{"compound": "hexagonal CsMgI₃ (cesium magnesium triiodide)", "space_group": "#194", "system": "(10-10) facet, 7.0 Å thick layer", "lab value": "bulk CsMgI3 (CsNiCl3 type, P63/mmc): band gap = 4.8 eV (approximate value)", "method": "TASK", "remark": "doubtful: the result may have an error that comes from the set-up or the analysis", "calculated band gap [eV]": 5.63}
{"compound": "cubic Mn-Fe-Ni-Ga compound MnFeNiGa", "space_group": "#216", "system": "(110) facet, 4.0 Å thick layer", "method": "DFT (LDA)", "work function [eV]": 4.45}
{"compound": "orthorhombic Sr₂Fe₃O₃S₂", "space_group": "#55", "system": "bismuth replacing sulfur, substituted fraction x = 1/8", "method": "DFT (LDA)", "density of states within about 0.4 eV of the Fermi level [states/eV per atom]": 0.641, "spin polarisation near the Fermi level [%]": -52.20, "net spin moment of the cell [μB]": 43.59, "largest spin moment on one atom [μB]": 3.261}
{"compound": "h-TiAl₂", "lab value": "a = 3.959, b = 12.094 Å (diffraction, on the paper's own axes)", "method": "DFT (r2SCAN)", "lattice constant a [Å]": 3.914, "lattice constant b [Å]": 12.08, "lattice constant c [Å]": 3.990}
{"compound": "Nb2RuIr9", "space_group": "P4/mmm", "system": "neutral Ru-on-Nb antisite, 48-atom cell", "method": "DFT (r2SCAN)", "mean outward shift of the defect site's first shell of neighbours [Å]": -0.018, "largest shift of a host atom [Å]": 0.036}
{"compound": "monoclinic yttrium copper sulfide (YCuS₂)", "space_group": "#14", "system": "neutral hydrogen interstitial defect, periodic cell with 32 atoms", "method": "mBEEF", "net spin moment of the cell [μB]": 1, "largest spin moment on one atom [μB]": 0.196}
{"compound": "monoclinic BaSiSe₃", "space_group": "#12", "method": "PET-OMAD-S (machine-learned potential)", "shear modulus (Hill average) [GPa]": 9.25, "Young's modulus (Hill average) [GPa]": 24.96, "Poisson's ratio (Hill average)": 0.349, "longitudinal speed of sound in a polycrystal [km/s]": 2.883, "transverse speed of sound in a polycrystal [km/s]": 1.389, "elastic Debye temperature [K]": 153.3}
{"compound": "Sr8Si3GeO16", "space_group": "P1", "method": "hybrid DFT (HSE06)", "volume [Å³/atom]": 14.3}
{"compound": "orthorhombic Co-Pt-Al compound Co₅PtAl₆", "space_group": "#65", "method": "hybrid DFT (HSE06)", "density of states within about 0.4 eV of the Fermi level [states/eV per atom]": 0.296, "spin polarisation near the Fermi level [%]": -6.23, "largest spin moment on one atom [μB]": 1.153}
{"compound": "hexagonal Mo₂CSi", "space_group": "#187", "system": "(11-20) facet, 7.4 Å thick layer", "method": "HISS", "density of states within about 0.2 eV of the Fermi level [states/eV per atom]": 0.386}
{"compound": "Cr8Ru", "space_group": "I4/mmm", "system": "(110) surface, 18.1 Å film", "method": "DFT (LDA)", "density of states within about 0.2 eV of the Fermi level [states/eV per atom]": 1.117}
{"compound": "cubic Nb-W compound NbW₂", "space_group": "#227", "system": "sodium replacing niobium, substituted fraction x = 1/8", "method": "DFT (PBEsol)", "density of states within about 0.4 eV of the Fermi level [states/eV per atom]": 0.726}